First-principles data

A (111)-cut slab of Au (thickness ≈ 12 Å, Ni substituted for the outermost Au) was studied in r2SCAN, where its magnetic moment equals 0.32 μB/atom.

Within PBEsol, Co2Cu (space group P-3m1) is found to have a magnetic moment of 1.06 μB/atom.

Within PBE, perovskite YTiO3 (100) (space group Pnma, No. 62) (8.6 Å thick film) is found to have a magnetic moment of 0.20 μB/atom.

orthorhombic Co5 Mo1 W2 (space group Cmmm, No. 65) was studied in PBE, where its magnetic moment equals 0.20 μB/atom.

Within PBE, the (100) surface of Ni2MnGa (space group I4/mmm) (7.5 Å film) is found to have a magnetic moment of 1.06 μB/atom.

cubic ordered Zn0.5Cd0.5Mn2S4 (space group F-43m, No. 216) was studied in PW91, where its magnetic moment equals 0.61 μB/atom.

hexagonal As1 Co3 Mn3 P2 (space group P-62m, No. 189) was studied in revTPSS, where its magnetic moment equals 1.04 μB/atom.

Within r2SCAN, orthorhombic Co1 Fe2 Mn1 (space group Imm2, No. 44) is found to have a magnetic moment of 2.57 μB/atom.

Al2MnCu (space group P4/mmm) was studied in PBEsol, where its magnetic moment equals 0.51 μB/atom.

rhombohedral Fe7 Nb5 Ta1 (space group R3m, No. 160) was studied in PBEsol, where its magnetic moment equals 0.56 μB/atom.

A (110)-cut slab of Co1 Fe1 (thickness ≈ 10 Å, Pd substituted for the outermost Fe) was studied in PBE, where its magnetic moment equals 1.73 μB/atom.

hexagonal Co1 Cu1 (11-20) (space group P-6m2, No. 187) (7.4 Å thick film) was studied in LDA, where its magnetic moment equals 0.78 μB/atom.

hexagonal ordered FeSe0.5Te0.5 (11-20) (space group P-6m2, No. 187) (5.8 Å thick film) was studied in PBEsol, where its magnetic moment equals 0.82 μB/atom.

orthorhombic Ni3 Pd1 (100) (space group Pmmn, No. 59) (6.2 Å thick film) was studied in LDA, where its magnetic moment equals 0.60 μB/atom.

triclinic ordered Hf0.5Ti0.5VO4 (space group P1, No. 1) was studied in PBE+rVV10L, where its magnetic moment equals 0.17 μB/atom.

Sr2VTaO6 (space group P4/mmm) was studied in LDA, where its magnetic moment equals 0.18 μB/atom.

Within PBEsol, CrNiTe2 (space group P-3m1) is found to have a magnetic moment of 0.68 μB/atom.

Within PBEsol, a (001)-cut slab of Ni1 O1 (thickness ≈ 8 Å, Mg substituted for the outermost Ni) is found to have a magnetic moment of 0.46 μB/atom.

Within r2SCAN, an ultrathin sheet of Br2 Cr1 I1 is found to have a magnetic moment of 0.75 μB/atom.

Within PBE, hexagonal Fe1 Sb1 (space group P63/mmc, No. 194) (remark: doubtful) is found to have a magnetic moment of 0.74 μB/atom.

The (010) surface of Na2CoRuO4 (space group C2/m) (7.6 Å film) was studied in PBEsol, where its magnetic moment equals 0.55 μB/atom.

Within LDA, orthorhombic Fe1 Mn2 Sn1 (space group Ama2, No. 40) is found to have a magnetic moment of 1.23 μB/atom. As measured, Fe1 Mn2 Sn1 (alloy, P63/mmc) has a saturation moment per atom of 1.045 μB (5 K, neutron powder diffraction).

Within PBE, a (110)-cut slab of Fe1 Ni1 (thickness ≈ 10 Å, Al substituted for the outermost Fe) is found to have a magnetic moment of 1.00 μB/atom.

Within vdW-DF2, CsNiCl3 (space group P63/mmc) is found to have a magnetic moment of 0.40 μB/atom.

A (010)-cut slab of B2 Co1 Fe1 (≈8-Å-thick layer with the outermost Fe substituted by Mn, indices in the ordered crystal's lattice basis) was studied in RPBE, where its magnetic moment equals 0.51 μB/atom.

orthorhombic Co1 Fe1 Ni1 (010) (space group Imm2, No. 44) (3.5 Å thick film) was studied in PBEsol, where its magnetic moment equals 1.82 μB/atom.

Within rSCAN, tetragonal ordered Fe2Sb0.5As0.5 (space group P4mm, No. 99) is found to have a magnetic moment of 1.68 μB/atom.

Within PBEsol, a (010)-cut slab of As2 Cr1 Mn1 (≈12-Å-thick layer with the outermost Cr substituted by V, indices in the ordered crystal's lattice basis) is found to have a magnetic moment of 0.79 μB/atom.

Within r2SCAN, MnFePtNi9 (space group P4mm) is found to have a magnetic moment of 1.14 μB/atom.

Within PBE+U, the (100) surface of TiVO4 (space group Pmn21) (7.4 Å film) is found to have a magnetic moment of 0.17 μB/atom.

full-Heusler Co2FeSi (110) (6.0 Å thick film) was studied in PBE, where its magnetic moment equals 1.22 μB/atom.

MgMnRh4O8 (space group F-43m) was studied in RPBE, where its magnetic moment equals 0.36 μB/atom.